Computed values

When ScRhCoSi2 in #5 (under uniaxial strain of +0.5% in the [100] direction) is calculated with DFT (r2SCAN), the cell length a is 5.508 angstrom, the lattice constant b is 16.38 angstrom, the cell parameter along the c axis is 5.550 angstrom, the crystallographic density Dx is 6.026 g/cm^3, the average nearest-neighbour interatomic distance is 2.395 angstrom and the minimum distance from Si to its nearest neighbors is 2.221 angstrom. In experiments on CuI (F-43m), the band gap is 2.95 eV. When γ-CuI is calculated with PBEsol+U, the computed Eg is 1.74 eV. When SrSO3 in #11 is calculated with DFT (r2SCAN), the electron band mass is 1.02 m₀. We ran hybrid DFT (HSE06) on BaOsF6 in #148 (remark: doubtful: the run may have ended in a false, metastable or unconverged electronic or spin state) and found that its lowest ω_opt(Γ) (< 0 if imaginary) is -270.8 cm⁻¹. When WRu6Ti5 in #65 is calculated with r2SCAN+D3(BJ), the formation energy per atom is -0.67 eV per atom. We ran hybrid DFT (HSE06) on Rb2KAu3Bi2 in R-3m (remark: doubtful: it includes the strain energy of another functional's geometry) and found that its formation energy per atom is -0.39 eV per atom. When LaAu4Ga3 in #123 is calculated with TM (remark: doubtful: the cell isn't fully relaxed), the formation energy per atom is -0.43 eV per atom. Experimentally, unstrained In2Te3 (F-43m) has a volume of 35.18 Å³/atom (diffraction). When In2Te3 in #36 (under biaxial strain of +0.5% in the (001) plane) is calculated with rev-vdW-DF2, the V/N is 34.4 Å3/atom. When K2CdGeSe3S in Cm is calculated with hybrid DFT (HSE06), the cell length a is 6.811 angstrom, the lattice constant b is 11.38 angstrom, the cell parameter along the c axis is 6.635 angstrom, the crystallographic density Dx is 3.995 g/cm^3 and the average nearest-neighbour interatomic distance is 2.594 angstrom. When unstrained PdSe2 (distorted pyrite-type orthorhombic, Pbca) is measured, the density is 6.77 g/cm³. We ran DFT-PBEsol on pyrite-type PdSe2 (under uniaxial strain of -1% in the [010] direction) and found that its crystallographic density Dx is 7.545 g/cm^3, its average nearest-neighbour interatomic distance is 2.482 angstrom, its minimum distance from Pd to its nearest neighbors is 2.553 angstrom, its longest Pd–neighbour distance in the first coordination sphere is 2.584 angstrom and its strain averaged over the two transverse directions is 0.453 %. We ran HSE06+D3 on VOBr3 in #39 and found that its computed Eg is 3.36 eV. We ran DFT (LDA) on SnSi6C3 in R3m and found that its computed Eg is 0.00 eV.